Simulation summary

PBEsol run on MgZnSSe in P3m1, no. 156 finished: lattice parameter a = 4.001 Å, lattice parameter c = 6.499 Å, mass density = 3.699 g/cm^3, mean nearest-neighbor separation = 2.383 Å, mean bond length at the Zn site for 4-fold coordination = 2.420 Å
r2SCAN run on TiTaAl2 in Pmmm, no. 47, Hf atom occupying a Ta lattice site, sublattice concentration 1/8 (remark: doubtful: it includes the strain energy of another functional's geometry) finished: substitution energy = -0.07 eV
LDA run on TiMoN2 in P-3m1, no. 164, (10-10) slab, 9.7 Å thick finished: electron work function = 4.50 eV
LDA run on alpha-titanium tribromide finished: average DOS within approximately ±0.2 eV of the Fermi level = 0.719 states/eV per atom, spin polarization ratio near the Fermi energy = 99.77 %, highest spin magnetic moment among all atomic sites = 1.058 μB
PBEsol run on MgO in Fm-3m finished: average volume per atom = 9.4 Å³ per atom; vs measured: volume = 9.34 Å³/atom (diffraction)
r2SCAN+D3(BJ) run on monoclinic InSe in C2/m, sheet, 1 layer finished: ionization potential = 5.66 eV
PBE+D3 run on CdI2-type tin diselenide, 2D sheet, 4-layer slab (remark: doubtful: the cell may not be fully relaxed) finished: ionization potential = 5.92 eV
PBEsol run on ZrTa2C3 in Immm, no. 71 finished: mean bond length at the Zr site for 6-fold coordination = 2.282 Å
PBEsol run on Co in Fm-3m, C substituting for Co, 1 in 27 finished: lattice parameter a = 3.468 Å, mean distance between the dopant and its 12 nearest neighbours = 2.528 Å, ΔV/V (per-atom volumes) = 0.255 %
PBE run on M'-YTaO4 in P2/c, (010) surface, 11.1 Å film finished: mean nearest-neighbor separation = 1.964 Å, slab thickness between the outermost nuclei = 10.11 Å, min. internuclear distance = 1.845 Å
r2SCAN run on Th2SiGeO8 in I-4m2, neutral Si vacancy, 48-atom cell finished: total spin magnetic moment of the cell = 4 μB, highest spin magnetic moment among all atomic sites = 0.889 μB
rev-vdW-DF2 run on GaAlO3 in R3m, no. 160 finished: average volume per atom = 10.3 Å³ per atom
PBE run on LiCrSSe in R3m, no. 160 finished: lattice parameter a = 3.609 Å, lattice parameter c = 18.39 Å
SevenNet-l3i5 (machine-learned potential) run on zinc rhodium oxide (ZnRh2O4) in Fd-3m, no. 227 finished: average volume per atom = 11.6 Å³ per atom; vs measured: volume = 11.12 Å³/atom (diffraction)
PBE run on WCo in P-6m2, no. 187 finished: net magnetic moment μ = 0.26 μB per atom
PBEsol run on Ga2AlP2As in P3m1, no. 156 finished: calculated maximum gap around the Fermi energy = 1.380 eV, calculated energy gap between occupied and unoccupied states = 1.380 eV
PBE run on HZO (HfZrO4) in Pc, no. 7, (010) slab, 10.6 Å thick finished: mean nearest-neighbor separation = 2.021 Å, slab thickness between the outermost nuclei = 10.26 Å, min. internuclear distance = 1.988 Å
PBEsol run on tetragonal double perovskite Sr2GaSbO6, neutral Sb vacancy, 40-atom supercell, referenced to the pure elements finished: energy of formation = 12.03 eV
HSE06@PBE run on InGaPAs in P3m1, (11-20) surface, 4.1 Å film finished: EA = 3.42 eV
TPSS run on NbW2 in I4/mmm, no. 139, neutral W vacancy, 27-site supercell finished: average DOS within approximately ±0.4 eV of the Fermi level = 0.577 states/eV per atom
LDA run on MgPd2PtN3F3 in Pm, no. 6 (remark: doubtful: it includes the strain energy of another functional's geometry) finished: enthalpy of mixing ΔH_mix from the Pm end members MgPt3N3F3 and MgPd3N3F3 = -72.11 meV per atom
HSE06 run on ZrSnS4 in P2/m finished: calculated smallest direct gap = 1.502 eV
PBE run on indium arsenide (InAs), (110)-cut slab, thickness of about 9 Å, with substitution of the outermost As by N finished: EA = 4.61 eV
PBEsol run on TiTaGeSi3 in C2, no. 5, (100) slab, 8.4 Å thick finished: electron work function = 4.40 eV